Simulation summary

compound  symmetry  system  expt.  method  remark  result
CoAl3  Pnma  -  CoAl3 (phase not stated): formation enthalpy = -36.4 kcal/mol (298 K)  DFT (r2SCAN)  -  ΔE_f -0.35 eV atom⁻¹
ordered Cs2LiGa0.75Al0.25As2  C2  (1 0 0)-oriented surface  -  r²SCAN+rVV10  -  semilocal ionization energy 1.45 eV; semilocal electron affinity χ = E_vac − E_C 0.03 eV
Sr4Cd2As2Se3  P6_3/mmc  -  -  r²SCAN+rVV10  -  density 5.14 g/cm^3; energy above the convex hull of competing phases 21 meV/atom; E_coh per atom 3.88 eV atom⁻¹
Sc2GeSe  I41/amd  (001) surface, slab: large  -  DFT (r2SCAN)  -  O adsorption energy (r2SCAN) -0.65 eV
rhombohedral sodium niobium oxide  R3c  -  volume = 11.93 Å³/atom (84 K, diffraction)  r²SCAN+rVV10  -  atomic volume 11.8 Å3/atom
epsilon-bismuth(III) oxide  Pccn  -  Bi2O3 (β (tetragonal)): Young's modulus = 90 GPa (490 nm film on fused quartz, (021) oriented, nanoindentation)  DFT (r2SCAN)  -  shear modulus of elasticity 25 GPa; tensile modulus 59 GPa
Ba4Ru3O10  Cmce  -  -  DFT (r2SCAN)  -  atomic volume 14.8 Å3/atom
TiVSb4  P4/mcc  (1 1 0)-oriented surface  -  DFT (r2SCAN)  -  surface energy γ 0.65 J/m^2
BaOs2As2  I4/mmm  face: (0 0 1)  -  DFT (r2SCAN)  -  area fraction of {001} facets in the Wulff shape 30 %
ordered CdSe0.75S0.25  P-43m  -  -  DFT (r2SCAN)  -  compression modulus 54 GPa
scandium monotelluride  Fm-3m  -  ScTe (hexagonal, P63/mmc): density = 5.65 g/cm³ (298 K)  r²SCAN+rVV10  -  density 5.70 g/cm^3; energy above the convex hull of competing phases 76 meV/atom; E_coh per atom 4.65 eV atom⁻¹; density of states at the Fermi level 0.73 per eV per atom
CaZnS2  Pna2_1  (0 1 0)-oriented surface  -  DFT (r2SCAN)  -  surface energy γ 0.45 J/m^2
NiSb2O4  P42/mbc  -  -  r²SCAN+U  -  compression modulus 65 GPa
MoMn7As4  P4mm  -  -  DFT (r2SCAN)  -  ΔE_f -0.29 eV atom⁻¹
BiMg16ScO19  P2_1/m  -  -  r²SCAN+U  -  atomic volume 10.4 Å3/atom
Sc3N2S  P6_3/mmc  -  -  DFT (r2SCAN)  -  shear modulus of elasticity 124 GPa; tensile modulus 298 GPa
Li2Ga2Ge2Si10Se2S  P-3m1  -  -  hybrid DFT (HSE06)  -  calculated VBM–CBM gap 0.81 eV
ScHf2N  R3m  -  -  DFT (r2SCAN)  -  ΔE_f -1.08 eV atom⁻¹
ordered GaSb0.75As0.25  P-43m  -  GaSb0.75As0.25 (alloy, F-43m): band gap = 0.68 eV (polycrystal, 300 K, optical)  r²SCAN+rVV10  -  calculated VBM–CBM gap 0.12 eV
orthorhombic cobalt diselenide  Pnnm  (1 2 0)-oriented surface, slab: large  -  the study of adsorption in BEEF-vdW (on RPBE's structures)  -  σ_BEEF-vdW(ΔE_ads(O)) 0.16 eV; BEEF-vdW uncertainty in the adsorption energy of OOH 0.30 eV; standard deviation of E_ads(O) − E_ads(OOH) over the BEEF-vdW ensemble 0.21 eV
gallium(II) sulfide  C2/m  -  GaS (P63/mmc): smallest direct gap = 2.92 eV (modulated reflectance at room temperature), band gap = 2.5 eV  hybrid DFT (HSE06)  -  calculated direct gap E_g^dir 2.91 eV; calculated band gap with SOC 2.88 eV
Cs2Cu2TiGeO6  P2/c  (0 1 0)-oriented surface  -  r²SCAN+rVV10  -  semilocal ionization energy 1.98 eV; semilocal electron affinity χ = E_vac − E_C 0.57 eV
ordered Hg0.5Cd0.25Zn0.25Se  I-42m  -  -  hybrid DFT (HSE06)  -  total magnetic moment per atom 0.00 μB/atom
Lu2MgHfN4  I4/mmm  -  -  DFT (r2SCAN)  -  ΔE_f -1.84 eV atom⁻¹
Cu2O  Ima2  (001) surface  -  r²SCAN+U+rVV10  -  surface energy γ 0.94 J/m^2
BaSi3O7  P21/c  interstitial H  -  derived from the study of a defect (r²SCAN, against HSE06's band edges), and from the study of self-trapping (r²SCAN, with the carrier's self-interaction removed)  -  reaction energy for replacement of a hole by a proton -1.43 eV
Cs2TlAlF6  Fm-3m  -  -  r²SCAN+rVV10  -  density 5.62 g/cm^3; energy above the convex hull of competing phases -20 meV/atom; E_coh per atom 4.55 eV atom⁻¹
In4Al5Sb9  I-4m2  -  -  r²SCAN+rVV10  -  calculated direct gap E_g^dir 1.13 eV
In11(CN2)3N9  P31m  -  -  DFT (r2SCAN)  -  shear modulus of elasticity 29 GPa; tensile modulus 78 GPa
Na5Mg10In4GaTe20  I-4  (100) surface  -  r²SCAN+rVV10  perhaps lowered by a distortion  surface energy γ 0.50 J/m^2
Na2MgCl4  Imma  -  -  r²SCAN+rVV10  -  atomic volume 24.1 Å3/atom
In2(CN2)3  R-3c  silver at an interstitial site (Ag_i)  -  DFT (r2SCAN)  may include the filling of a band  interstitial silver binding energy -2.08 eV